Calculated properties

PtSbTe(001) surface (P2$_{1}$3, No. 198), 13.1 Å slab by r2SCAN → mean nearest-neighbour distance 2.685 angstrom, film thickness t from the outermost nuclear positions 11.62 angstrom, shortest interatomic contact 2.652 angstrom
SrLa$_{2}$(110) surface (I4/mmm, No. 139), 7.9 Å slab by PBEsol → near-Fermi-level density of states (DOS, window half-width ≈ 0.2 eV) 1.642 states/eV per atom
Ca$_{5}$Ag(010) surface (C2/m, No. 12), 7.7 Å slab by PBEsol → surface energy per unit area 0.6 J m⁻²
K$_{3}$H$_{2}$F(100) surface (Immm, No. 71), 3.9 Å slab by HSE06 → electron affinity χ 0.6 eV
MnBi$_{2}$GeS$_{6}$ (R3, No. 146), substitutional Cd on the Bi site (Cd$_{\mathrm{Bi}}$) (site 1 of 2), 1 out of 6 by HSE06 (remark: not the ground state; doubtful: the moment doesn't fit the electron count, so bands are partly filled on this k-mesh) → total spin magnetic moment of the cell 11 Bohr magnetons, maximum local spin moment 4.367 Bohr magnetons
MgNi$_{2}$H$_{3}$(110) surface (Cmce, No. 64), 4.0 Å slab by r2SCAN → E$_{vac}$ − E$_{F}$ 3.5 eV
Ba$_{2}$Ti$_{2}$O$_{5}$ (P4/mmm, No. 123), neutral Ba-on-Ti antisite (Ba$_{\mathrm{Ti}}$), 36-atom host supercell by r2SCAN → near-Fermi-level density of states (DOS, window half-width ≈ 0.4 eV) 0.323 states/eV per atom
Fe3O4 (Amm2), B substituting for O (site 2 of 3), 1 in 24 by HSE06 → near-Fermi-level density of states (DOS, window half-width ≈ 0.4 eV) 0.046 states/eV per atom, spin polarization P close to the Fermi level 62.08 %, total spin magnetic moment of the cell 1 Bohr magnetons, maximum local spin moment 4.103 Bohr magnetons
TaVMo (P4/nmm, No. 129) by MACE-MPA-0 (machine-learned potential) → elastic stiffness coefficient c$_{44}$ 22.29 GPa, ν$_{VRH}$ 0.403, polycrystalline longitudinal sound velocity 5.148 km s⁻¹, transverse elastic wave velocity in the polycrystal 2.075 km s⁻¹, Debye temperature from elastic constants 278.0 K
Li2HOCl (P4mm), neutral H vacancy, 40-atom cell by B3PW91 → calculated largest energy gap near the Fermi level 3.723 eV, calculated ε(lowest unoccupied) − ε(highest occupied) 3.623 eV, total spin magnetic moment of the cell 1 Bohr magnetons, maximum local spin moment 0.729 Bohr magnetons
ScZrSnC(11$\bar{2}$0) surface (P6$_{3}$mc, No. 186), 6.7 Å slab by HSE06 → calculated electronic band gap 0.0 eV
Ba$_{2}$OHI(100) surface (C2/m, No. 12), 18.2 Å slab by r2SCAN → ionization potential 4.7 eV
Mn$_{3}$Si (Pmmn, No. 59) by PBEsol (remark: doubtful) → near-Fermi-level density of states (DOS, window half-width ≈ 0.2 eV) 0.937 states/eV per atom, spin polarization P close to the Fermi level -3.18 %, polycrystalline shear modulus in the Voigt-Reuss-Hill approximation 65.87 GPa, aggregate Young's modulus Y (VRH) 176.0 GPa, maximum local spin moment 1.817 Bohr magnetons, ν$_{VRH}$ 0.336 [expt.: Mn3Si (Fm-3m): ordered moment = 0.19 μB (single crystal, for Mn, single-crystal neutron diffraction)]
In$_{4}$P$_{3}$As (P3m1, No. 156), substitutional Si on the As site (Si$_{\mathrm{As}}$) (site 1 of 2), 1 out of 6 by HSE06 (remark: doubtful: it includes the strain energy of another functional's geometry) → energy of substitution 1.9 eV
Mn$_{2}$Fe$_{5}$Co (R3m, No. 160) by PET-OMat-S (machine-learned potential) (remark: without LO-TO splitting) → highest optical phonon frequency at Γ 263 cm-1
Si4C (I41/amd), P substituting for Si (next to 2 C), 1 in 40 by PBEsol → energy of substitution 0.6 eV
SrMgAgSn$_{2}$ (I$\bar{4}$m2, No. 119) by PET-OMAD-S (machine-learned potential) → enthalpy of formation -0.4 eV atom⁻¹
L12 AuCu$_{3}$ (Pm$\bar{3}$m, No. 221), substitutional Mg on the Cu site (Mg$_{\mathrm{Cu}}$), doped with 16.7% magnesium by WC → near-Fermi-level density of states (DOS, window half-width ≈ 0.4 eV) 0.304 states/eV per atom
HgZn$_{2}$S$_{3}$(010) surface (Fdd2, No. 43), 17.6 Å slab by PBEsol+D3(BJ) → electron affinity χ 4.6 eV
Al$_{6}$PAs$_{3}$Sb$_{2}$ (Pm, No. 6), substitutional Sn on the Al site (Sn$_{\mathrm{Al}}$) (site 2 of 6), doped with 8.33% tin by PBEsol → calculated largest energy gap near the Fermi level 0.398 eV, calculated ε(lowest unoccupied) − ε(highest occupied) 0.000 eV
AlB2-type ZrB$_{2}$(10$\bar{1}$1) surface (P6/mmm, No. 191), 6.5 Å slab by optB88-vdW (remark: doubtful: it includes the strain energy of another functional's geometry) → surface energy per unit area 3.0 J m⁻²
TiTa$_{2}$Ru$_{5}$Al$_{2}$ (P4/mmm, No. 123) by r2SCAN+rVV10 → enthalpy of formation -0.7 eV atom⁻¹
In$_{4}$Bi(001) surface (C2/m, No. 12), 16.5 Å slab by HSE06 (remark: doubtful) → near-Fermi-level density of states (DOS, window half-width ≈ 0.2 eV) 0.405 states/eV per atom
Na$_{2}$SrThTe$_{4}$ (P2/m, No. 10), substitutional Sb on the Te site (Sb$_{\mathrm{Te}}$) (next to 3 Na, 1 Sr and 2 Th), 1 out of 16 by r2SCAN+D3(BJ)-ATM (remark: doubtful: it includes the strain energy of another functional's geometry) → energy of substitution 2.3 eV
Ta$_{2}$WMoS$_{8}$ (P3m1, No. 156), substitutional Y on the Ta site (Y$_{\mathrm{Ta}}$) (site 1 of 2), 1 out of 6 by SevenNet-l3i5 (machine-learned potential) (remark: doubtful: it includes the strain energy of another functional's geometry) → energy of substitution -0.1 eV
LuBiO$_{4}$ (P2$_{1}$/c, No. 14) by SevenNet-0 (machine-learned potential) → enthalpy of formation -2.1 eV atom⁻¹
ZnAlAsS(11$\bar{2}$0) surface (R3m, No. 160), 5.9 Å slab by LDA (remark: doubtful: it includes the strain energy of another functional's geometry) → surface energy per unit area 0.8 J m⁻²
Rh$_{4}$P$_{4}$SeS$_{3}$ (R3, No. 146) by HSE06 → D$_{calc}$ 6.498 g/cm³, mean nearest-neighbour distance 2.222 angstrom, a 8.032 angstrom, c 9.753 angstrom, mean nearest-neighbour (NN) distance of selenium for a coordination number of 4 2.388 angstrom, mean nearest-neighbour (NN) distance of sulfur for a coordination number of 4 2.341 angstrom
W$_{2}$MoAl$_{3}$N$_{6}$ (P3m1, No. 156), substitutional Ru on the Mo site (Ru$_{\mathrm{Mo}}$), 1 out of 4 by HSE06 (remark: doubtful: the cells may differ in a second way, such as a distortion that only some of them made, so their differences needn't come from the stated change) → near-Fermi-level density of states (DOS, window half-width ≈ 0.4 eV) 0.131 states/eV per atom, spin polarization P close to the Fermi level -5.77 %, total spin magnetic moment of the cell 3.207 Bohr magnetons, maximum local spin moment 0.451 Bohr magnetons
GaAl3As2SbP (Pm) by r2SCAN → mean nearest-neighbour (NN) distance of antimony for a coordination number of 4 2.615 angstrom, mean nearest-neighbour (NN) distance of phosphorus for a coordination number of 4 2.409 angstrom
CaBi2O4 (C2/m), (001) surface, 12.2 Å film by vdW-DF3-opt2 → electron affinity χ 3.8 eV
VTeSe$_{4}$ (C2/m, No. 12), substitutional Sb on the Te site (Sb$_{\mathrm{Te}}$), 1 out of 6 by r2SCAN+D3(BJ) → a 12.26 angstrom, lattice constant b 3.652 angstrom, c 6.637 angstrom, average distance from the dopant site to its 6 nearest neighbors 2.692 angstrom, change in cell volume per atom -0.207 %